DFT results

With LDA, we obtain for C₂TaV (space group P6̄) a formation energy of -0.01 eV per atom. Calculations on ordered Hf₀.₅Ti₀.₅N (space group P4/mmm) with LDA yield a formation energy of -2.15 eV per atom. With SevenNet-l3i5 (machine-learned potential), we obtain for scacchite (manganese(II) chloride) (space group R3̄m) (remark: not the ground state; doubtful: it includes the strain energy of another functional's geometry) a formation energy of -1.14 eV per atom. When it is measured, the formation enthalpy is -481.3 kJ/mol (hexagonal). With PBE+D3(BJ), we obtain for InGa3O6 (space group R3) (remark: doubtful: it includes the strain energy of another functional's geometry) a formation energy of -1.81 eV per atom. With SCAN, we obtain for CN₃Ti₈ (space group C222) (remark: doubtful: it includes the strain energy of another functional's geometry) a formation energy of -1.29 eV per atom. Calculations on ordered Hg₀.₄Zn₀.₆Te₀.₂S₀.₄Se₀.₄ (space group Pm) with PET-OMat-S (machine-learned potential) yield a formation energy of -0.43 eV per atom. With PBE, we obtain for In4Sb3As (space group P-43m) a formation energy of -0.15 eV per atom. With PBE+D3(BJ), we obtain for niobium tetrabromide (space group C2/m) a formation energy of -1.13 eV per atom. Calculations on CuAg2TeS3Cl (space group Cm) with PBE yield a formation energy of -0.20 eV per atom. Calculations on ordered In₀.₂₅Al₀.₇₅As₀.₇₅Sb₀.₂₅ (space group Cm) with r²SCAN yield a formation energy of -0.47 eV per atom. Calculations on ordered FeTe₁.₇₅S₀.₂₅ (space group R3) with LDA (remark: doubtful: it includes the strain energy of another functional's geometry) yield a formation energy of -0.14 eV per atom. With RPBE, we obtain for Ce₃O₈Zr (space group Pm3̄m) (remark: doubtful: it includes the strain energy of another functional's geometry) a formation energy of -3.20 eV per atom. Calculations on BiSbTe₃ (space group R3m) with PET-OMat-S+D3(BJ) (machine-learned potential) yield a formation energy of -0.17 eV per atom. With rVV10, we obtain for a 2D form of α-germanium monosulfide (1 layer) a formation energy of -0.30 eV per atom. With PET-OMat-S (machine-learned potential), we obtain for C₂Fe₅Ni (space group C2) a formation energy of 0.04 eV per atom. With PBE, we obtain for Mo₇N₈Ru (space group P3̄m1) (remark: doubtful: it includes the strain energy of another functional's geometry) a formation energy of -0.48 eV per atom. With PET-OMat-S+D3(BJ) (machine-learned potential), we obtain for ordered InSbSe₀.₂₅S₀.₂₅Te₂.₅ (space group P1) a formation energy of -0.21 eV per atom. With MACE-MPA-0 (machine-learned potential), we obtain for CuScTe₂ (space group P3m1) a formation energy of -0.79 eV per atom. Calculations on AsI₆Sb (space group R3) with r2SCAN+D3(BJ) yield a formation energy of -0.56 eV per atom. With vdW-DF-cx, we obtain for a 2D form of NbSSe (space group R3m) (1 layer) (remark: doubtful: it includes the strain energy of another functional's geometry) a formation energy of -0.97 eV per atom. Calculations on MgCO3 (space group Pnma) with LDA (remark: doubtful: it includes the strain energy of another functional's geometry) yield a formation energy of -2.32 eV per atom. Experiment gives MgCO3 (R-3c) a formation enthalpy of -1095.8 kJ/mol (298 K). With MACE-MPA-0 (machine-learned potential), we obtain for orthorhombic tantalum(V) nitride a formation energy of -1.12 eV per atom. As measured, it has a formation enthalpy of -849.8 kJ/mol, or -1.101 eV/atom (powder, high-temperature oxide melt drop solution calorimetry). Calculations on AuGaTl (space group Imma) with LAK (remark: doubtful: it includes the strain energy of another functional's geometry) yield a formation energy of 0.05 eV per atom. With optB88-vdW, we obtain for SnPbSi2Ge4 (space group I-4) (remark: doubtful: it includes the strain energy of another functional's geometry) a formation energy of 0.12 eV per atom. Calculations on Ru3RhCo2Al6 (space group P2/m) with PBEsol yield a formation energy of -0.71 eV per atom. With LDA, we obtain for MoPt2-type Ni₂V a formation energy of -0.28 eV per atom. With PBEsol, we obtain for ordered Mg₀.₅Zn₀.₅GeO₃ (space group R3) a formation energy of -1.98 eV per atom. With PBEsol, we obtain for ilmenite-type zinc metastannate (space group R3̄) a formation energy of -1.44 eV per atom. With rev-vdW-DF2, we obtain for GeSb₂SeTe₃ (space group R3m) a formation energy of -0.14 eV per atom. Calculations on ordered Ge₀.₂Si₀.₈ (space group C2/m) with PBE yield a formation energy of 0.01 eV per atom. With PET-MAD-S 1.6 (machine-learned potential), we obtain for ordered CsMg₀.₅Zn₀.₅F₃ (space group Fm3̄m) a formation energy of -3.12 eV per atom. With LDA, we obtain for magnesium metasilicate (space group C2/m) (remark: doubtful: it includes the strain energy of another functional's geometry) a formation energy of -2.86 eV per atom. Experiment gives MgSiO3 (enstatite (α1), Pbca) a formation enthalpy of -1550 kJ/mol (298 K).